Calculated properties

compound, symmetry, system, measured, functional, remark, result
Ga2Si2O5, Fm-3m, -, -, HSE06, -, volume 19 Å^3/atom
diiron arsenide (Fe2As), P-62m, (20-21) facet, -, r²SCAN, -, workfunction 4.6 eV
Li4In6Se11, C2, -, -, r2SCAN+rVV10, -, volume 27 Å^3/atom
Sr2Ca2Ru2O9, P321, -, -, HSE06, -, computed direct band gap 2.80 eV; density ρ 4.86 g cm⁻³; ΔE vs. competing phases 44 meV atom⁻¹
CsNb3O6, Cm, (131) surface, -, r2SCAN+rVV10, -, surface energy per unit area 0.7 J/m2
Cs8Sn7TeI8O48, C2, -, -, r²SCAN, -, net magnetization 0.0 Bohr magnetons per atom
Nb2S, P63/mmc, (10-11) surface, -, r2SCAN+D4, perhaps lowered by a distortion, surface energy per unit area 1.7 J/m2
Sm3Ru4Ge13, P-4m2, -, Sm3Ru4Ge13 (Pm-3n): volume 18.32 Å³/atom (diffraction), r²SCAN, -, volume 21 Å^3/atom